First-principles data

[r²SCAN] IrAg₇ (Fm3̄m), (001) biaxial strain, ε = +3%: atomic volume = 16.9 A^3/atom
[HSEsol] B20 NiSi (P2₁3): atomic volume = 10.9 A^3/atom; vs measured: NiSi (Pnma): volume 12.15 Å³/atom (diffraction)
[rVV10] RbTaSBr₄ (C2): min. optical phonon freq. at Γ (imag. as negative) = 42.64 cm-1
[optPBE-vdW] ThNF (R3̄m), (0001) biaxial strain, ε = +2.25%: atomic volume = 16.4 A^3/atom
[r²SCAN] MnCoB (Ima2): density of states N(E) averaged over approximately EF ± 0.4 eV = 0.484 states/eV per atom, spin polarization near the Fermi level = 1.02 %, ω_max(Γ) of the simulation cell = 587.2 cm-1, maximum atom-resolved spin moment = 2.902 μ_B
[HSE06] CuGaGe (F4̄3m): min. optical phonon freq. at Γ (imag. as negative) = 137.7 cm-1
[MACE-MPA-0 (machine-learned potential)] B2 IrAl, (110) biaxial strain, ε = +2.25%: strain energy = 17.12 meV atom⁻¹, mean in-plane normal stress in the tension-positive convention = 8.402 GPa
[r²SCAN] Si₆CSn₂Ge₃ (C2), (001) biaxial strain, ε = -1.6%: strain energy = 6.131 meV atom⁻¹, mean in-plane normal stress in the tension-positive convention = -3.034 GPa
[HSE06] Rb₂ZnGeSe₄ (I4̄2m): formation energy per atom = -0.92 eV/atom
[PET-OMat-S (machine-learned potential)] ScNi₄Sb (F4̄3m): formation energy per atom = -0.36 eV/atom
[PBEsol] AgAlC₄P₂N₂ (Cmm2): direction-averaged optical dielectric constant = 2.805, zero-frequency electronic refractive index (directional average) = 1.675
[HSE06] Rh4Pt (I4/m), on the lattice of Rh4Ni (remark: without LO-TO splitting): top zone-centre optical mode = 253 cm-1
[r²SCAN] TaV₂C₂ (Immm): density = 8.968 g/cc, ⟨dNN⟩ = 2.047 Å, lattice parameter a = 3.012 Å, lattice parameter b = 4.020 Å, c lattice constant = 9.385 Å, avg. NN distance at the Ta site (4 neighbors) = 2.177 Å
[HSE12] TaNbWMo3 (Pm): density of states N(E) averaged over approximately EF ± 0.2 eV = 0.387 states/eV per atom
[PET-OMat-S (machine-learned potential)] NaBiSTe (R3m): atomic volume = 29.0 A^3/atom
[HSE06] ordered RbGaSi₀.₅Ge₀.₅ (P6̄m2): formation energy per atom = -0.14 eV/atom
[WC] Ni₂P (P6̄2m): calculated band gap = 0.00 eV; vs measured: band gap 0 eV (metallic, no gap)
[LDA] Sc4PAsBi2 (P2/m), +3.6% shear strain between [010] and [001]: density of states N(E) averaged over approximately EF ± 0.2 eV = 0.340 states/eV per atom, strain energy = 4.248 meV atom⁻¹, tangential stress = 1.727 GPa
[PBEsol] rhombohedral Ba₂BiSbO₆: atomic volume = 15.6 A^3/atom; vs measured: volume 15.66 Å³/atom (diffraction)
[HSE06] ZrTiSi (I4/mmm): min. optical phonon freq. at Γ (imag. as negative) = 143.8 cm-1
[r²SCAN] GaAlNP (R3m), (0001) biaxial strain, ε = -0.5% (remark: without LO-TO splitting): top zone-centre optical mode = 684 cm-1
[PBEsol] CsIn5Bi2 (P3m1) (remark: without LO-TO splitting): top zone-centre optical mode = 161 cm-1
[HSE06] Sr₂LaTaO₆ (C2/m), keeping the Ba₂LaTaO₆ lattice: calculated band gap = 5.05 eV
[HSE06] Zr₂AgCu (P4mm): atomic volume = 18.8 A^3/atom
[PBEsol] Sn₂Ge₄SiC (Fmm2): longitudinal wave speed cL in a polycrystal = 5.042 km/s, shear sound speed (polycrystalline) = 2.928 km/s, Debye temperature derived from elastic moduli = 346.5 K
[SevenNet-0 (machine-learned potential)] Ac₂NOCl (I4̄m2): atomic volume = 23.7 A^3/atom
[rVV10] FeTaTeSe₂ (Pm) (remark: not the ground state): bulk modulus K = 38 GPa
[LDA (VWN)] FeMn (Pm3̄m): total magnetic moment per atom = 1.60 Bohr magnetons per atom
[HSE06] ordered TiGe₀.₂₅Si₁.₇₅ (P4mm): calculated band gap = 0.00 eV
[MS1] InB₃N₄ (Cm): calculated band gap = 0.94 eV
[evGW0@PBEsol] ordered Hf₀.₂Zr₀.₈S₂ (C2/m): calculated direct band gap = 2.017 eV
[LDA] Li₄NCl (R3̄m), (0001) biaxial strain, ε = +1%: calculated direct band gap = 1.983 eV